Computed values

Calculations on NaAlS₂O₈ (P4̄) with r²SCAN (remark: without LO-TO splitting) yield a maximum zone-center phonon frequency (no LO-TO splitting) of 1293 cm^-1.
Calculations on HfCeO₄ (P2₁) with r²SCAN (remark: without LO-TO splitting) yield a maximum zone-center phonon frequency (no LO-TO splitting) of 683 cm^-1.
Calculations on NbZnOCl₄ (Cm) with r2SCAN+rVV10 (remark: without LO-TO splitting) yield a maximum zone-center phonon frequency (no LO-TO splitting) of 390 cm^-1.
With r²SCAN, we obtain for ordered SrHf₀.₅Zr₀.₅O₃ (P2₁/m) (remark: without LO-TO splitting) a maximum zone-center phonon frequency (no LO-TO splitting) of 800 cm^-1.
Calculations on AgAcO₂ (R3̄m) with r2SCAN+rVV10 (remark: without LO-TO splitting) yield a maximum zone-center phonon frequency (no LO-TO splitting) of 574 cm^-1.
With r²SCAN, we obtain for PbBOF₃ (P2₁) (remark: without LO-TO splitting) a maximum zone-center phonon frequency (no LO-TO splitting) of 1176 cm^-1.
With r²SCAN, we obtain for BaHgS₄C₄N₄ (I4̄) (remark: without LO-TO splitting) a maximum zone-center phonon frequency (no LO-TO splitting) of 2139 cm^-1.
With r2SCAN+rVV10, we obtain for Cs₆HTe₂F (Fm3̄m) (remark: without LO-TO splitting) a maximum zone-center phonon frequency (no LO-TO splitting) of 730 cm^-1.
As measured, PbI2 (layered hexagonal, P-3m1) has a highest zone-centre phonon of 94.1 cm⁻¹ (film, 300 K, Raman). With r2SCAN+rVV10, we obtain for PbI₂ (Fd3̄m) (remark: without LO-TO splitting) a maximum zone-center phonon frequency (no LO-TO splitting) of 115 cm^-1.
Calculations on IrBaLiH₆ (R3m) with r²SCAN (remark: without LO-TO splitting) yield a maximum zone-center phonon frequency (no LO-TO splitting) of 2071 cm^-1.
Calculations on Li₂SiN₂ (I4̄2d) with r²SCAN (remark: without LO-TO splitting) yield a maximum zone-center phonon frequency (no LO-TO splitting) of 892 cm^-1.
With r2SCAN+rVV10, we obtain for Cs2TiS3 (Cmcm) (remark: without LO-TO splitting) a maximum zone-center phonon frequency (no LO-TO splitting) of 456 cm^-1.
Calculations on MgSiF₆ (Fm3̄m) with r²SCAN (remark: without LO-TO splitting) yield a maximum zone-center phonon frequency (no LO-TO splitting) of 740 cm^-1.
With r2SCAN+rVV10, we obtain for ordered PbBr₀.₅Cl₁.₅ (Pn3̄m) (remark: without LO-TO splitting) a maximum zone-center phonon frequency (no LO-TO splitting) of 194 cm^-1.
Calculations on LaCN₂Cl (P2₁/m) with r²SCAN (remark: without LO-TO splitting) yield a maximum zone-center phonon frequency (no LO-TO splitting) of 2058 cm^-1.
When KAsF6 (R-3) is measured, the highest zone-centre phonon is 703 cm⁻¹ (powder, infrared absorption). Calculations on KAsF₆ (F4̄3m) with r2SCAN+rVV10 (remark: without LO-TO splitting) yield a maximum zone-center phonon frequency (no LO-TO splitting) of 686 cm^-1.
With r²SCAN, we obtain for Na₃PO₄ (Pnma) (remark: without LO-TO splitting) a maximum zone-center phonon frequency (no LO-TO splitting) of 1094 cm^-1.
Calculations on Sn₃SeS₂ (P2₁/c) with r²SCAN (remark: without LO-TO splitting) yield a maximum zone-center phonon frequency (no LO-TO splitting) of 283 cm^-1.
With r2SCAN+rVV10, we obtain for NbO2(ClO2) (Cc) (remark: without LO-TO splitting) a maximum zone-center phonon frequency (no LO-TO splitting) of 928 cm^-1.
With r²SCAN, we obtain for LiSrF3 (Pm-3m) (remark: without LO-TO splitting) a maximum zone-center phonon frequency (no LO-TO splitting) of 494 cm^-1.
Calculations on V2MoO8 (Pmn21) with r²SCAN (remark: without LO-TO splitting) yield a maximum zone-center phonon frequency (no LO-TO splitting) of 1022 cm^-1.
With r2SCAN+rVV10, we obtain for ZnC₄O₄ (I4̄) (remark: without LO-TO splitting) a maximum zone-center phonon frequency (no LO-TO splitting) of 1840 cm^-1.
Calculations on Ti2NbO2N3 (Cmc21) with r²SCAN (remark: without LO-TO splitting) yield a maximum zone-center phonon frequency (no LO-TO splitting) of 759 cm^-1.
Calculations on Au₃RbSe₂ (P3̄m1) with r2SCAN+rVV10 (remark: without LO-TO splitting) yield a maximum zone-center phonon frequency (no LO-TO splitting) of 245 cm^-1.